First-principles data

formula	symmetry	system	functional	remark	volume per atom [Å³/atom]	experimental value
Ru2 W1 Zn1	Fm-3m	pressurized to 10 GPa	vdW-DF-cx	-	14	-
Ta2As	P-62m	-	PET-MAD-S 1.6 (machine-learned potential)	-	17	-
As1 I5 Sn4	C2/m	-	rev-vdW-DF2	-	39	-
LaCuP	P63/mmc	-	TM	-	19	-
stannite Ag2ZnSnS4	-	+1% isotropic strain within the (001) plane	BEEF-vdW	-	24	-
ordered ScAuSn0.5Ge0.5	P-4m2	-	DFT (r2SCAN)	-	21	-
half-Heusler TiPdSn	-	-	PET-OMAD-S (machine-learned potential)	-	19	-
Ca1 Ga1 Ge1 Rh3	P-6m2	-	DFT (LDA)	-	16	-
Al1 Cu1 S1 Se1	Cc	-	DFT (LDA)	-	19	-
Mn1 Te1	Cmc21	-	PET-OMat-S (machine-learned potential)	doubtful	32	Mn1 Te1 (P63/mmc): volume = 24.89 Å³/atom (diffraction)
WRuN2	P3m1	-	vdW-DF-cx	-	11	-
Ga1 K1 Mg2 O4	I-42m	-	hybrid DFT (HSE06)	-	13	-
LaZnAl	Imm2	-2% biaxial strain in the (001) plane	DFT (PBEsol)	-	22	-
Ag2 O7 P2	C2/m	-	hybrid DFT (HSE06)	-	13	-
Ag1 F6 K1	R-3m	pressurized to 1.5 GPa	DFT (r2SCAN)	-	14	-
Cr7Ge	Pm-3	-	DFT (PBEsol)	-	11	-